Simulation summary

r2SCAN gives Al1 Pt3 Ti1 (space group #15) an imaginary dielectric function ε2 (interband only) at 3 eV of 18 and an imaginary dielectric function ε2 (interband only) at 5 eV of 9.5.
r2SCAN+rVV10 predicts that Ag1 Cl5 Na1 (space group #15) has an imaginary dielectric function ε2 (interband only) at 0.5 eV of 0.99, an imaginary dielectric function ε2 (interband only) at 0.75 eV of 0.23, an imaginary dielectric function ε2 (interband only) at 1 eV of 0.11, an imaginary dielectric function ε2 (interband only) at 1.25 eV of 0.63, an imaginary dielectric function ε2 (interband only) at 1.5 eV of 1.1 and an imaginary dielectric function ε2 (interband only) at 2 eV of 2.4.
r2SCAN predicts that MnNiP6 (space group C2/m) has an average net Bader charge per Mn atom of 0.64 e, an average net Bader charge per Ni atom of 0.19 e and an average net Bader charge per P atom of -0.14 e.
r2SCAN+rVV10 predicts that La3 Sr3 Te8 Y1 (space group #166) has a mean atomic volume of 36.8 A^3/atom.
r2SCAN predicts that Fe1 Pd8 Pt2 (space group #12) has an iron electric field gradient (Vzz) of -0.60 ×10²¹ V/m² and an asymmetry parameter of the electric field gradient at Fe of 0.31.
r2SCAN+rVV10 shifted to the HSE06 gap predicts that Ca1 Cl4 Na1 Rb1 (space group #74) has a direct absorption edge (α = 1 μm⁻¹) of 6.25 eV, a calculated absorption onset energy minus bandgap of 0.16 eV, a direct absorption edge (α = 10 μm⁻¹) of 7.20 eV, an α_direct at λ = 589 nm of 0.00 per μm and an ideal solar cell efficiency η (thickness L = 0.5 μm, direct absorption) of 0.0 %.
r2SCAN+rVV10 shifted to the HSE06 gap predicts that Ge1 Hg2 S4 (space group #121) has a calculated absorption onset energy minus bandgap of 0.03 eV, a direct absorption edge (α = 10 μm⁻¹) of 3.06 eV, an α_direct at λ = 589 nm of 0.95 per μm and an ideal solar cell efficiency η (thickness L = 0.5 μm, direct absorption) of 19.7 %.
r2SCAN gives Ca1 Ge1 Rh3 Sn1 (space group #187) a mean Bader atomic volume of calcium of 14.4 Å3, a mean Bader atomic volume of rhodium of 20.9 Å3, a mean Bader atomic volume of tin of 18.1 Å3 and a mean Bader atomic volume of germanium of 15.4 Å3.
r2SCAN predicts that Cu2 Ga5 Ti5 (space group #12) has a Drude plasma energy ħΩ_p of 1.77 eV, an rms band velocity at the Fermi level of 1.86 ×10⁵ m/s, a bulk resistivity × electron mean free path of 31.7 ×10⁻¹⁶ Ω m², a plasma frequency along the direction where it is lowest of 1.40 eV, a maximum Drude plasma frequency of 2.28 eV and a ρλ product along the best axis of 20.4 ×10⁻¹⁶ Ω m².
r2SCAN+rVV10 gives Au2 Cu1 Rb1 S2 (space group #12) a hole eff. mass (a direction) of 0.36 m_0, a hole eff. mass (b direction) of 0.49 m_0 and a hole mass parallel to the c-axis of 1.2 m_0.
r2SCAN predicts that Ga1 Pt1 Zr4 (space group #124) has a zirconium electric field gradient (Vzz) of 6.86 ×10²¹ V/m², an asymmetry parameter of the electric field gradient at Zr of 0.54, a Zr quadrupolar coupling constant CQ (absolute value) of 29.2 MHz, a highest Zr NQR frequency of 8.34 MHz, a gallium electric field gradient (Vzz) of 6.88 ×10²¹ V/m² and an asymmetry parameter of the electric field gradient at Ga of 0.00.
r2SCAN+U gives La2NiMnO6 (lanthanum nickel manganite) (space group #225) a volume magnetization μ0M of 0.51 T. In the lab, La2NiMnO6 (P21/c) shows a net moment of 0.495 μB/atom (roughly, at 5 K, from the saturation magnetisation, on a polycrystal).